Calculated properties

With GGA-PBE, we obtain for rhombohedral InScCdO$_{4}$ in R3m a cell parameter a of 3.488 Å, a c-axis length of 28.19 Å, a mass per unit volume of 5.636 g/cm^3, an average nearest-neighbor distance ⟨d$_{NN}$⟩ of 2.132 Å and a separation of the closest pair of atoms of 2.015 Å.

With HSEsol, we obtain for baddeleyite-type TiO2 in P21/c a calculated electronic band gap of 3.8 eV. Measurements on TiO2 (phase not stated) find a band gap of 3.03 eV (300 K).

With PBE+D3(BJ), we obtain for Cl substituting for S in WSSe in R3m (1 in 12) a cell parameter a of 3.213 Å, a c-axis length of 18.70 Å, an average nearest-neighbor distance at the 3-coordinate dopant site of 2.496 Å and an atomic volume change ΔΩ/Ω$_{0}$ of -0.044 %.

Calculations on the (010) orthorhombic W$_{5}$Ti surface in Cmmm (thickness t = 6.7 Å) with GGA-PBEsol yield a WF of 5.0 eV.

With GGA-PBEsol, we obtain for the (010) orthorhombic niobium pentoxide surface in Pmmn (thickness t = 19.3 Å) an EA of 4.7 eV. When Nb2O5 (phase not stated) is measured, the electron affinity is 4.25 eV.

With GGA-PBEsol, we obtain for the (110) tetragonal Al$_{2}$NiPt surface in P4/mmm (thickness t = 8.4 Å) an average nearest-neighbor distance ⟨d$_{NN}$⟩ of 2.486 Å, a film thickness measured between the outermost atomic centers of 6.446 Å and a separation of the closest pair of atoms of 2.387 Å.

Calculations on monoclinic Zn$_{3}$Mg$_{2}$O$_{5}$ in Cm with mBJ (remark: doubtful) yield a harmonic average of the effective mass of holes over crystal directions of 1.299 m₀.

With GGA-PBEsol, we obtain for a thin (11$\bar{2}$0)-oriented layer of cadmium sulfide (thickness ≈ 8 Å, Te substituted for the outermost S) an average nearest-neighbor distance ⟨d$_{NN}$⟩ of 2.560 Å, a vertical distance between the top and bottom atoms of 7.316 Å and a separation between a replacement atom and the closest atom in the rest of the thin film of 2.730 Å.

Calculations on tetragonal lanthanum aluminate in I4/mcm with r²SCAN yield a calculated largest E$_{g}$ near the Fermi energy of 4.059 eV and a calculated electronic gap between occupied and empty levels of 4.059 eV. Measurements on LaAlO3 (amorphous) find a band gap of 5.6 eV.

With rVV10, we obtain for orthorhombic carbon in Fmmm (remark: without LO-TO splitting) a top zone-centre optical mode of 1543 cm⁻¹. Experiment gives C (Fmmm) a highest zone-centre phonon of 1584 cm⁻¹ (nanostructure, Raman).

Calculations on a neutral antimony interstitial (Sb$_{i}$) in trigonal AlGaAsSb in P3m1 (biaxially strained by -2% in the (0001) plane (ordered-cell indices), supercell of 36 atoms) with LDA yield a largest displacement of a host atom of 2.585 Å.

With LDA, we obtain for a thin (0001)-oriented layer of iron (thickness ≈ 10 Å) (remark: doubtful) a WF of 5.1 eV.

With PBE+D3(BJ), we obtain for a nanosheet of monoclinic indium monosulfide in C2/m (number of layers: 5) a m$_{e}$* of 0.30 m₀.

Calculations on the (10-10) surface of h-ZrRuP in P-62m (16.7 Å film) with GGA-PBEsol yield a surface formation energy of 2.6 J/m^2.

Calculations on monoclinic MoWSe$_{2}$Te$_{2}$ in Pm with optB88-vdW yield a m$_{e}$* of 0.57 m₀.

With GGA-PBE, we obtain for the (10$\bar{1}$0) trigonal NbTiBa$_{2}$S$_{6}$ surface in P$\bar{3}$m1 (thickness t = 17.5 Å) a density of states N(E) averaged over approximately E$_{F}$ ± 0.2 eV of 0.107 states/eV per atom.

Calculations on the (11$\bar{2}$0) trigonal B$_{3}$P$_{2}$Sb surface in P3m1 (thickness t = 8.5 Å) with GGA-PBE yield an EA of 4.8 eV.

Calculations on a neutral indium vacancy (V$_{In}$) (next to 1 P and 3 Sb) in trigonal AlIn$_{2}$PSb$_{2}$ in P3m1 (supercell of 24 atoms) with GGA-PBEsol yield a mean outward displacement of first-shell atoms from the defect site of -0.475 Å and a largest displacement of a host atom of 0.566 Å.

Calculations on tetragonal In$_{3}$P$_{2}$Sb in I$\bar{4}$m2 with PBE+D3 yield a calculated electronic gap between occupied and empty levels of 0.000 eV.

With GGA-PBE, we obtain for the (010) monoclinic AgMo surface in P2$_{1}$/m (thickness t = 12.3 Å) a WF of 4.5 eV.

With GGA-PBE, we obtain for the (11$\bar{2}$0) rhombohedral zinc silicon nitride surface in R$\bar{3}$m (thickness t = 7.1 Å) a surface formation energy of 2.0 J/m^2.

With r²SCAN, we obtain for monoclinic Li$_{4}$C$_{2}$SO$_{5}$ in C2 (remark: doubtful: it includes the strain energy of another functional's geometry) a mixing energy relative to Li$_{2}$CO$_{3}$ and Li$_{2}$CS$_{3}$ in the C2/c structure of 32.78 meV/atom.

With MS2, we obtain for the (11-20) surface of CuPt-ordered InGaP2 in R3m (8.1 Å film) an EA of 3.9 eV.

With GGA-PBE, we obtain for a sheet of NbWS4 in Pmmn (2 layers) a WF of 6.0 eV.